Q: What does revPBE give for CsCdInTe<sub>3</sub> [C2/c, monoclinic]?
A: The enthalpy of formation is -0.69 eV atom⁻¹.

Experiment gives ZnAs2 (P21/c) a = 9.287, b = 7.691, c = 8.01 Å (X-ray diffraction, on the paper's own axes).
Q: What does r²SCAN0 give for monoclinic ZnAs<sub>2</sub>?
A: The a is 9.251 angstrom, the b is 7.687 angstrom, the c-axis lattice parameter is 7.993 angstrom and the beta is 102.47 °.

In the lab, TbB2 (P6/mmm) shows a volume of 12.20 Å³/atom (diffraction).
Task: estimate the rev-vdW-DF2 result for AlB2-type TbB<sub>2</sub>.
Answer: V/N 12.2 Å^3/atom

When BaAg2SnS4 (I222) is measured, a = 6.885, b = 7.122, c = 8.136 Å (single crystal, single-crystal X-ray diffraction, on the paper's own axes).
Task: estimate the revPBE result for BaAg2SnS4 [I222].
Answer: a 6.896 angstrom, b 7.591 angstrom and c-axis lattice parameter 8.397 angstrom

In experiments on Ag8SiS6 (Pna21), a = 15.024, b = 7.428, c = 10.533 Å (diffraction, on the paper's own axes).
Q: What does DFT (r2SCAN) give for argyrodite-type Ag<sub>8</sub>SiS<sub>6</sub> [Pna2<sub>1</sub>, orthorhombic] (remark: it relaxed far from the starting structure)?
A: The a is 15.084 angstrom, the b is 7.463 angstrom and the c-axis lattice parameter is 10.571 angstrom.

Experiment gives Fe3Al2Si3O12 (Ia-3d) a = 11.526 Å (almandine).
Q: What does revPBE+D3 give for almandine (Fe<sub>3</sub>Al<sub>2</sub>Si<sub>3</sub>O<sub>12</sub>) (remark: D3 may have made this false)?
A: The a is 11.536 angstrom.

Task: estimate the DFT-PBEsol result for fluorite-type TbO<sub>2</sub> (explicit 4f valence electrons) (remark: in its own antiferromagnetic order).
Answer: magnetic moment per atom 0.00 μB/atom

Task: estimate the r²SCAN+rVV10 result for CeRhAs [Pnma, orthorhombic].
Answer: enthalpy of formation -1.24 eV atom⁻¹

As measured, NbPt3 (P21/m) has b = 5.537 Å (on the paper's own axes).
Q: What does DFT (LDA) give for beta-NbPt<sub>3</sub>?
A: The a is 4.843 angstrom, the b is 5.505 angstrom, the c-axis lattice parameter is 9.229 angstrom and the beta is 100.71 °.

Task: estimate the BEEF-vdW result for ScRh3 [Pm-3m].
Answer: magnetic moment per atom 0.00 μB/atom

Task: estimate the r²SCAN+rVV10 result for Ni2TmB2C [No. 139].
Answer: V/N 10.4 Å^3/atom

Task: estimate the PBE0 result for CaFe<sub>4</sub>Sb<sub>12</sub> [Im-3, cubic].
Answer: local spin moment on Fe 2.10 Bohr magnetons

Experiment gives CsLaP4O12 (P21) a volume of 16.23 Å³/atom (293 K, diffraction).
Q: What does BEEF-vdW give for CsLaP<sub>4</sub>O<sub>12</sub> [P2<sub>1</sub>, monoclinic]?
A: The V/N is 17.0 Å^3/atom.

Experimentally, Fe3Sn2 (R-3m) has a net moment of 1.26 μB/atom (roughly, at 5 K, by magnetometry, on a single crystal).
Q: What does LAK give for kagome Fe<sub>3</sub>Sn<sub>2</sub> [R-3m, rhombohedral]?
A: The magnetic moment per atom is 1.63 μB/atom.

In the lab, CdCO3 (R-3c) shows a volume of 11.39 Å³/atom (diffraction).
Q: What does DFT-PBE give for otavite (CdCO3) [R-3c]?
A: The V/N is 12.0 Å^3/atom.

As measured, ScF3 (Pm-3m) has a bulk modulus of 61 GPa (290 K, neutron powder diffraction).
Q: What does AM05 give for ScF3 [Pm-3m]?
A: The K<sub>0</sub> is 93 GPa.

Experimentally, BaMgF4 (Cmc21) has a bulk modulus of 60.65 GPa (orthorhombic, 293 K, adiabatic, Hill average of measured single-crystal constants, ultrasonic pulse).
Task: estimate the r²SCAN+D4, Reuss's bound, as under hydrostatic pressure result for BaMgF<sub>4</sub> [Cmc2<sub>1</sub>, orthorhombic].
Answer: K<sub>0</sub> 58 GPa

In experiments on KBr (Fm-3m), the volume is 35.69 Å³/atom (diffraction).
Task: estimate the DFT (LDA) result for rock-salt KBr [Fm-3m].
Answer: V/N 32.4 Å^3/atom

Task: estimate the revPBE+D3 result for double perovskite Cs<sub>2</sub>NaBiCl<sub>6</sub>.
Answer: enthalpy of formation -1.79 eV atom⁻¹

In experiments on BiMnO3 (C2/c), the highest zone-centre phonon is 637.4 cm⁻¹ (300 K, Raman scattering).
Task: estimate the rev-vdW-DF2 result for monoclinic perovskite BiMnO<sub>3</sub> [C2/c, monoclinic] (remark: without LO-TO splitting).
Answer: maximum zone-center phonon frequency (no LO-TO splitting) 520 1/cm

In experiments on NiTa2O6 (P42/mnm), the volume is 11.33 Å³/atom (diffraction).
Task: estimate the DFT-PBE result for NiTa2O6 [P42/mnm].
Answer: V/N 11.6 Å^3/atom

Q: What does LAK give for TlBiS<sub>2</sub> [R-3m, rhombohedral]?
A: The enthalpy of formation is -0.51 eV atom⁻¹.

Q: What does r²SCAN+D3 give for Cu3Mg(OH)6Cl2 [P-3m1]?
A: The v<sub>L</sub> is 5.15 km s⁻¹, the v<sub>T</sub> is 2.93 km s⁻¹ and the Debye characteristic temperature is 436 K.

In experiments on Au (Fm-3m), the volume is 16.88 Å³/atom (293 K, diffraction).
Task: estimate the DFT (LDA) result for Au.
Answer: V/N 16.6 Å^3/atom

Q: What does r²SCAN+rVV10 give for CaCuP<sub>2</sub>O<sub>7</sub> [P2<sub>1</sub>/c, monoclinic]?
A: The a is 5.204 angstrom, the b is 7.998 angstrom, the c-axis lattice parameter is 13.184 angstrom and the beta is 112.08 °.

In experiments on HfO2 (P21/c), the band gap is 5.7 eV (monoclinic).
Task: estimate the optB88-vdW result for baddeleyite-type HfO<sub>2</sub>.
Answer: computed band gap E<sub>g</sub> 4.00 eV

Q: What does DFT-PBEsol give for C14 ZrAl<sub>2</sub> [P6<sub>3</sub>/mmc, hexagonal]?
A: The V/N is 17.3 Å^3/atom.

Q: What does B3LYP give for Pr<sub>2</sub>Te<sub>4</sub>O<sub>11</sub> [C2/c, monoclinic]?
A: The a is 12.939 angstrom, the b is 5.361 angstrom, the c-axis lattice parameter is 16.934 angstrom and the beta is 103.78 °.

In the lab, SeO2 (P42/mbc) shows a volume of 14.58 Å³/atom (139 K, diffraction).
Q: What does rev-vdW-DF2 give for SeO2 [P42/mbc]?
A: The V/N is 14.8 Å^3/atom.

Task: estimate the HSEsol result for monazite EuPO<sub>4</sub>.
Answer: magnetic moment per atom 1.00 μB/atom

In experiments on SbSeI (Pnma), a = 8.708, b = 4.131, c = 10.422 Å (on the paper's own axes).
Task: estimate the rVV10 result for SbSeI [Pnma, orthorhombic].
Answer: a 8.854 angstrom, b 4.212 angstrom and c-axis lattice parameter 10.683 angstrom

As measured, CsI (Pm-3m) has a static permittivity of 6.56 (CsCl structure, 300 K).
Task: estimate the r²SCANh result for CsCl-type CsI.
Answer: low-frequency dielectric constant 7.1